First-principles data

With r2SCAN+D3(BJ), we obtain for YSI (Pmmn) an average volume per atom of 34 Å³ per atom. With HSE12, we obtain for SrZnO2 (Pnma) a calculated Eg of 4.3 eV. In experiments on SrZnO2 (Pnma), the band gap is 3.95 eV (nanostructure, optical absorption edge). Calculations on the (1 1 0) surface of Nb2MoNi (#123) (6.8 Å film) with vdW-DF-C09 (remark: doubtful: it includes the strain energy of another functional's geometry) yield a surface energy of 2.8 J/m^2. Calculations on Rh2Co3 (#139) with DFT (PBEsol) yield an average DOS within approximately ±0.2 eV of the Fermi level of 1.338 states/eV per atom, a near-EF spin polarization of -20.74 %, an isotropic shear modulus μ (Hill approximation) of 129.2 GPa, a polycrystalline Young's modulus (Hill) of 330.1 GPa, an elastic stiffness coefficient c11 of 443.0 GPa and an elastic stiffness coefficient c12 of 116.0 GPa. With DFT (r2SCAN), we obtain for a thin film exposing the (010) face of CaMgO2 (about 9 Å thick, with Cu for the outermost Mg) a largest local spin magnetic moment μ_spin of 0.615 μB. Calculations on a neutral Y vacancy in Y3Au2Ag3 (P31m) (24-atom cell, from the pure elements) with MACE-MPA-0 (machine-learned potential) yield a defect formation enthalpy ΔHf of 2.5 eV. With hybrid DFT (HSE06), we obtain for Cu4In3Sn3BiSb (Pm) a calculated Eg of 0.0 eV. With AM05, we obtain for BaLaAu2Zn2 (#164) an average DOS within approximately ±0.4 eV of the Fermi level of 0.688 states/eV per atom. With rev-vdW-DF2, we obtain for the neutral magnesium vacancy (site 1 of 2) in Mg3Pb4Se7 (#12) (42-atom cell, from the pure elements) (remark: doubtful: it includes the strain energy of another functional's geometry) a defect formation enthalpy ΔHf of 3.0 eV. Calculations on the (1 0 0) surface of Mg2Au2Ag3 (#12) (8.8 Å film) with DFT (PBEsol) yield a calculated Eg of 0.0 eV. Calculations on the neutral iodine vacancy (site 1 of 3) in TlIn4I5 (#71) (30-atom cell, from the pure elements) with DFT (r2SCAN) yield a defect formation enthalpy ΔHf of 2.8 eV. Calculations on substitutional tungsten on the vanadium site (8-fold site) in V3Mn4Si (#166) (1 in 12) with AM05 yield an average DOS within approximately ±0.4 eV of the Fermi level of 0.642 states/eV per atom, a near-EF spin polarization of -14.26 %, a M_tot per cell of 2.176 μB and a largest local spin magnetic moment μ_spin of 0.296 μB. Calculations on substitutional iron on the platinum site in L12 CrPt3 (#221) (1 in 24) with DFT (PBEsol) yield an average DOS within approximately ±0.4 eV of the Fermi level of 1.099 states/eV per atom, a near-EF spin polarization of 52.79 %, a M_tot per cell of 24.93 μB and a largest local spin magnetic moment μ_spin of 2.803 μB. With DFT (r2SCAN), we obtain for Ta6AlGe (#200) a unit-cell parameter a of 5.163 angstrom. With HSEsol, we obtain for a thin film exposing the (110) face of PtNiAl2 (about 8 Å thick, with Fe for the outermost Al) a magnetic moment of 1.1 μB per atom. With DFT (PBEsol), we obtain for the (1 1 0) surface of Ti4IrAu (#123) (8.6 Å film) a work function φ of 4.1 eV. Calculations on CdGePAs (I212121) with DFT (r2SCAN) yield an average volume per atom of 24 Å³ per atom. With PET-OMAD-S (machine-learned potential), we obtain for neutral interstitial carbon in TiNi2Al5 (#139) (32-atom cell, from the pure elements) a defect formation enthalpy ΔHf of 0.4 eV. Calculations on substitutional lead on the aluminum site in YAP (YAlO3) (1 in 8) with hybrid DFT (HSE06) yield a calculated largest energy gap near the Fermi level of 2.851 eV, a calculated energy gap between occupied and unoccupied states of 1.287 eV, a M_tot per cell of 1 μB and a largest local spin magnetic moment μ_spin of 0.331 μB. With rev-vdW-DF2, we obtain for an isolated sheet of TiSn2S6 (#148) (2 layers) (remark: doubtful: the cells may differ in a second way, such as a distortion that only some of them made, so their differences needn't come from the stated change) an ionization energy of 6.9 eV. With PET-OMAD-S (machine-learned potential), we obtain for substitutional aluminum on the silicon site in Sr2AgGeSi2 (#69) (1 in 8) an energy of substitution of 0.4 eV. Calculations on the (11-20) surface of NaTl2CrCl6 (#164) (6.9 Å film) with r2SCAN+rVV10 yield a largest local spin magnetic moment μ_spin of 2.801 μB. With DFT (r2SCAN), we obtain for Fe3Ni5 (#65) an average DOS within approximately ±0.4 eV of the Fermi level of 0.634 states/eV per atom, a near-EF spin polarization of -58.25 %, an isotropic shear modulus μ (Hill approximation) of 97.12 GPa, a polycrystalline Young's modulus (Hill) of 251.6 GPa, a largest local spin magnetic moment μ_spin of 3.101 μB and a VRH Poisson's ratio of 0.295. With DFT (r2SCAN), we obtain for substitutional bismuth on the copper site (site 1 of 2) in Cu2ZnSnS4 (#82) (1 in 10) an energy of substitution of 3.3 eV.